Calculated properties

Hf5Pt4Au [P4/mmm]; PET-OMat-S (machine-learned potential); volume 18.7 Å³/atom
CdSiO₃ [No. 51]; rev-vdW-DF2; calculated energy band gap 1.91 eV [experimental value: CdSiO3 (P21/c): band gap = 5.1 eV (powder, 10 K, synchrotron UV-VUV luminescence excitation edge)]
Fr₃Rb₂AgSbP [No. 160]; r²SCAN; ρ 5.471 g/cm³; average nearest-neighbor distance 3.265 angstrom; cell parameter a 6.312 angstrom; unit-cell parameter c 29.05 angstrom; average Rb-site bond length (first coordination sphere) 4.112 angstrom
Nb₂WS₂Se₄ [No. 156]; r²SCAN+D3(BJ); calculated energy band gap 0.00 eV
C₈H₆Se₂ [No. 14], on the lattice of C8H6S2; optB88-vdW; calculated lowest direct bandgap 2.316 eV
VFePdNi [No. 10], on the lattice of MnFePdNi; PBEsol+SOC; mean density of states in a window of roughly ±0.2 eV centred on EF 1.020 states/eV per atom; maximum local spin moment 2.540 μ_B; magnitude of the largest atomic orbital magnetic moment 0.053 μ_B
LiCa₂AgCl₆ [No. 146], +1% biaxial strain in the (0001) plane; GGA-PBEsol; volume 23.8 Å³/atom
Ti₇Sn [No. 139]; r²SCAN (remark: doubtful); volume 17.8 Å³/atom
TaZnAl₂ [No. 123]; GGA-PBEsol; ΔEf -0.17 eV per atom
Ag₃POSe₃ [No. 8]; r²SCAN; ΔEf -0.42 eV per atom
GdGa₂ [No. 191]; PET-OMat-S (machine-learned potential); volume 21.6 Å³/atom [experimental value: volume = 21.30 Å³/atom (diffraction)]
Pd₆Se [No. 166]; rev-vdW-DF2; mean density of states in a window of roughly ±0.2 eV centred on EF 0.800 states/eV per atom
MgGa₂SSe₃ [No. 1], +2% uniaxial strain along [001]; PET-OMAD-S (machine-learned potential); volume 24.3 Å³/atom
V₅MoC₄ [No. 83]; HSE06; volume 9.4 Å³/atom
Cu₃AgCd₂Si₂Se₄Te₄ [No. 5], on the lattice of Cu3AgCd2Si2S4Te4; HSE06; calculated energy band gap 1.26 eV
Pb₂Sn₂STe₃ [No. 47]; TASK; calculated energy band gap 0.37 eV